{"compound": "wurtzite InSb", "space_group": "P63mc", "method": "PBEsol+D4", "atomic volume [A^3/atom]": 33.9, "experiment": "InSb (F-43m): volume 33.98 Å³/atom (diffraction)"}
{"compound": "BiTeCl", "space_group": "P63mc", "system": "-0.75% strain applied along the [0001] axis", "method": "rVV10", "atomic volume [A^3/atom]": 33.5}
{"compound": "EuSn3", "space_group": "Pm-3m", "method": "SevenNet-l3i5 (machine-learned potential)", "remark": "not the ground state", "atomic volume [A^3/atom]": 27.5}
{"compound": "Cs2LaTa2O8", "space_group": "P4/mmm", "method": "DFT-PBE", "atomic volume [A^3/atom]": 18.2}
{"compound": "γ-SnF2", "space_group": "P41212", "method": "DFT-PBE", "atomic volume [A^3/atom]": 19.7, "experiment": "SnF2 (P212121): volume 18.11 Å³/atom (diffraction)"}
{"compound": "SnSiC2", "space_group": "P3m1", "system": "ordered P3m1 structure with 38% unlike-atom pairs", "method": "SevenNet-l3i5 (machine-learned potential)", "atomic volume [A^3/atom]": 13.2}
{"compound": "TaW2Mo", "space_group": "C2/m", "system": "ordered C2/m structure with 44% unlike-atom pairs", "method": "DFT-r2SCAN", "atomic volume [A^3/atom]": 16.3}
{"compound": "BiSb3Se2Te4", "space_group": "R3m", "method": "PBE+D3(BJ)", "atomic volume [A^3/atom]": 30.1}
{"compound": "ZrNbSiGe", "space_group": "Pmmm", "method": "DFT-PBEsol", "atomic volume [A^3/atom]": 17.0}
{"compound": "CdSnO3", "space_group": "Pnma", "method": "PET-OMat-S (machine-learned potential)", "atomic volume [A^3/atom]": 12.7}
{"compound": "Ni3Al", "space_group": "Fm-3m", "system": "at 3 GPa", "method": "EAM (force field)", "atomic volume [A^3/atom]": 10.5}
{"compound": "2H-WS2", "system": "-2.25% strain applied along the [11-20] axis", "method": "rVV10", "atomic volume [A^3/atom]": 18.4, "experiment": "unstrained WS2 (P63/mmc): volume 17.68 Å³/atom (diffraction)"}